First-principles data

PBE+D3(BJ) gives neutral antisite tellurium on the indium sublattice in trigonal InGa₃TeSe₃ in P3m1, no. 156 (biaxially strained by -0.75% in the (0001) plane (ordered-cell indices), supercell of 32 atoms) a calculated widest gap near the Fermi level of 0.279 eV and a calculated gap between filled and empty levels of 0.000 eV.
HSE06 hybrid DFT predicts that Ba2CoO4 in Pnma (remark: not the ground state) has a calculated widest gap near the Fermi level of 2.855 eV, a calculated gap between filled and empty levels of 2.855 eV and a largest spin moment on one atom of 3.035 μB. As measured, Ba2CoO4 (P21/c) has an ordered moment of 2.69 μB (for Co, at 5 K, by neutron diffraction, on a single crystal).
HSE06 hybrid DFT gives In4Te2SeS in P3m1 (remark: doubtful: the step to a band edge, which was taken from another method's bands, may not hold here) a calculated widest gap near the Fermi level of 0.598 eV and a calculated gap between filled and empty levels of 0.598 eV.
DFT (PBE) gives trigonal In₂Ga₂SSe₃ in P3m1, no. 156 a calculated widest gap near the Fermi level of 0.486 eV and a calculated gap between filled and empty levels of 0.486 eV.
PBE0 gives rhombohedral bismuth sodium titanate in R3, no. 146 a calculated widest gap near the Fermi level of 4.833 eV and a calculated gap between filled and empty levels of 4.833 eV. As measured, Na0.5Bi0.5TiO3 (alloy, R3c) has an optical gap of 3.03 eV (ceramic, direct-gap Tauc extrapolation, UV-visible Tauc plot).
DFT (PBE) predicts that the neutral vacancy in bct carbon in I4/mmm, no. 139 (32-atom simulation cell) (remark: doubtful) has a calculated widest gap near the Fermi level of 0.317 eV. Experiment gives undoped C (diamond, Fd-3m) a band gap of 5.48 eV (CVD).
PBE0 predicts that trigonal SnSi₂Ge₃ in P3m1, no. 156 has a calculated widest gap near the Fermi level of 0.314 eV and a calculated gap between filled and empty levels of 0.314 eV.
DFT (PBEsol) gives 4H-silicon carbide in P6₃mc, no. 186 a calculated widest gap near the Fermi level of 2.119 eV and a calculated gap between filled and empty levels of 2.119 eV. In the lab, SiC (P63mc) shows a band gap of 3.26 eV (4H, indirect).
PBE0@PBE predicts that neutral antisite aluminum on the yttrium sublattice in orthorhombic LaYAl₂O₆ in Imm2, no. 44 (40-atom simulation cell) has a calculated widest gap near the Fermi level of 7.073 eV and a calculated gap between filled and empty levels of 7.073 eV.
DFT (PBEsol) predicts that cubic titanium orthosilicate in F4̄3m, no. 216 has a calculated widest gap near the Fermi level of 4.125 eV and a calculated gap between filled and empty levels of 4.125 eV.
mBJ predicts that trigonal InAlN₂ in P3m1, no. 156 has a calculated widest gap near the Fermi level of 1.467 eV and a calculated gap between filled and empty levels of 1.467 eV. As measured, Al0.5In0.5N (alloy, wurtzite, P63mc) has an optical gap of 2.56 eV (film, sputtered on sapphire, degenerate n-type 10^20-10^21 cm-3, Burstein-Moss shifted).
DFT (PBE) predicts that a neutral O interstitial in GeBi3SbTe7 in P3m1 (36-atom cell) has a calculated widest gap near the Fermi level of 0.270 eV and a calculated gap between filled and empty levels of 0.270 eV.
DFT (PBE) predicts that an antimony dopant on a tellurium site (next to 2 Cd, 1 Mg and 1 Zn) in orthorhombic Mg₂Cd₃ZnTe₆ in C222, no. 21 (8.33% Sb substitution) (remark: doubtful: the moment doesn't fit the electron count, so bands are partly filled on this k-mesh) has a calculated widest gap near the Fermi level of 0.900 eV and a calculated gap between filled and empty levels of 0.000 eV.
DFT (PBEsol) gives a gallium dopant on a magnesium site (site 1 of 2) in rhombohedral Mg₂SnGeO₆ in R3, no. 146 (1-in-8 replacement) a calculated widest gap near the Fermi level of 2.258 eV and a calculated gap between filled and empty levels of 0.000 eV.
r2SCANh predicts that a neutral vacancy on the iron sublattice in monoclinic KFeSe₂ in C2/c, no. 15 (32-atom simulation cell) (remark: doubtful) has a calculated widest gap near the Fermi level of 0.762 eV.
r2SCAN0 predicts that a neutral vacancy on the germanium sublattice (site 2 of 3) in triclinic SiGe₃S₄Se₄ in P1, no. 1 (36-atom simulation cell) has a calculated widest gap near the Fermi level of 2.333 eV and a calculated gap between filled and empty levels of 2.333 eV.
SCAN predicts that orthorhombic CdZnSSe in Pmm2, no. 25 (+2% biaxial strain in the (010) plane, {100} in the parent tetragonal cell) has a calculated widest gap near the Fermi level of 1.232 eV and a calculated gap between filled and empty levels of 1.232 eV. Measurements on Cd0.5Zn0.5S0.5Se0.5 (wurtzite, P63mc) find a band gap of 2.45 eV (film, 300 K, optical transmission).
PBE+D3(BJ) gives trigonal Ga₂SeS in P3m1, no. 156 a calculated widest gap near the Fermi level of 1.103 eV and a calculated gap between filled and empty levels of 1.103 eV.
DFT (PBE) gives trigonal InAlSb₂ in P3m1, no. 156 a calculated widest gap near the Fermi level of 0.447 eV and a calculated gap between filled and empty levels of 0.447 eV.
r2SCAN meta-GGA predicts that a freestanding sheet of gallium(II) selenide has a calculated widest gap near the Fermi level of 2.463 eV and a calculated gap between filled and empty levels of 2.463 eV.
DFT (PBEsol) predicts that a neutral Cl vacancy in Cs2CoNiCl6 in P-3m1 (30-atom cell) (remark: doubtful) has a calculated widest gap near the Fermi level of 0.277 eV.
DFT (PBEsol) gives a neutral nitrogen interstitial in orthorhombic La₂NCl₃ in Ibam, no. 72 (24-atom simulation cell) a calculated widest gap near the Fermi level of 1.764 eV and a calculated gap between filled and empty levels of 0.487 eV.
DFT (PBE) gives monoclinic Na₂CoSnO₄ in C2/m, no. 12 a calculated widest gap near the Fermi level of 0.338 eV and a calculated gap between filled and empty levels of 0.338 eV.
DFT-LDA predicts that Cd5HgS6 in P3m1 has a calculated widest gap near the Fermi level of 0.453 eV and a calculated gap between filled and empty levels of 0.453 eV.